* WReS2Se2 [Pm, no. 6]: PBE+D3(BJ) V/N 18.4 Å³/atom
* Rb8Se3S [Pm-3m]: PET-MAD-S 1.6+D3(BJ) (machine-learned potential) V/N 41.1 Å³/atom
* In5GaSe4S2 [Cm]: SevenNet-l3i5+D3(BJ) (machine-learned potential) V/N 27.8 Å³/atom
* Fe2Pt8CoNi5 [I-42m]: EAM (force field) V/N 12.8 Å³/atom
* InGaAl3Sb5 [Cm, no. 8]: PET-MAD-S 1.6 (machine-learned potential) V/N 30.4 Å³/atom
* CuInSSe [Cc, no. 9]: MACE-MPA-0+D3(BJ) (machine-learned potential) V/N 22.7 Å³/atom
* SeS5 [C2, no. 5]: PET-OMat-S+D3(BJ) (machine-learned potential) V/N 23.5 Å³/atom
* low quartz (SiO2): DFT (PBEsol) V/N 12.9 Å³/atom [expt.: volume = 12.56 Å³/atom (diffraction)]
* WNbGeSi3 [Pm, no. 6]: DFT (PBEsol) V/N 14.3 Å³/atom
* InI [Cmcm]: PET-OMat-S (machine-learned potential) V/N 39.1 Å³/atom [expt.: volume = 37.20 Å³/atom (diffraction)]
* ε-Au3In: SevenNet-0 (machine-learned potential) (remark: doubtful: it relaxed to a cell whose proportions differ from the given one's by over 8%) V/N 19.1 Å³/atom [expt.: volume = 17.98 Å³/atom (diffraction)]
* VNbSe4 [Cmmm, no. 65]: DFT (PBEsol) V/N 21.1 Å³/atom